First-principles data

## Li5V4O12F [P21/c], (102) surface
band alignment in G0W0 (on r2SCAN's bands) results
remark: the crystal distorts in a learned potential
ionization energy (G0W0): 8.73 eV
EA (G0W0): 4.28 eV
hole barrier height Φ_h from rutile-phase TiO2 (G0W0): 0.55 eV
G₀W₀ limiting barrier height for carriers from rutile TiO2: 0.50 eV
G0W0 electron injection barrier from rutile TiO2 at the most stable face: 0.50 eV

## N3TiZr2 [I4/mmm]
r²SCAN results
bulk modulus: 262 GPa

## AgAlO2 [P63/mmc]
HSE results
computed energy gap: 2.84 eV
measured: AgAlO2 (Pna21): band gap 2.95 eV (powder)

## Sn3Te4 (0001) surface [R-3m]
r2SCAN+rVV10 results
specific surface energy: 0.17 J m-2

## As23BeMg11SbSi12 [P1]
r2SCANh results
computed energy gap: 1.91 eV

## Na2Zn7Sn2As8 [Pmmn]
r2SCAN+rVV10 results
mean atomic volume: 22.0 Å^3/atom

## ordered Ga0.25Al0.75P [P3m1]
r²SCAN results
E_f: -0.68 eV/atom

## BGe15Nb32 [Cm]
GGA-PBEsol results
E_f: -0.48 eV/atom